First-principles data

CSi2O6 (C2); GW (G0W0 from PBE); theoretical smallest direct gap: 9.363 eV
CsCl-type CoFe; RPBE (remark: doubtful); mean Fermi velocity: 3.772 10⁵ m/s
orthorhombic NaCuCoO2 (Pnma, orthorhombic); PBE+U; lattice constant a: 6.163 Å; lattice constant b: 3.065 Å; lattice constant c: 13.48 Å
Sn6SSe2Te3 (C2/m); PET-OMAD-S (machine-learned potential); lowest optical phonon at the zone centre (negative if imaginary): 18.57 cm⁻¹
tetragonal HfZr3O8 (P-42m, tetragonal); GGA-PBEsol (remark: without LO-TO splitting); top optical phonon: 707 cm⁻¹
sphalerite zinc telluride; GGA-PBE; volume: 29.5 Å³ per atom [observed: volume = 28.22 Å³/atom (diffraction)]
Rb2NaScF6 (Fm-3m); r2SCAN meta-GGA; theoretical smallest direct gap: 7.765 eV
Fe3AlGe (Pm-3m); GGA-PBEsol (remark: doubtful: the cell is unstable against strain in DFT); elastic constant C11: 300.2 GPa; elastic constant C12: 8.69 GPa; elastic constant C44: -15.59 GPa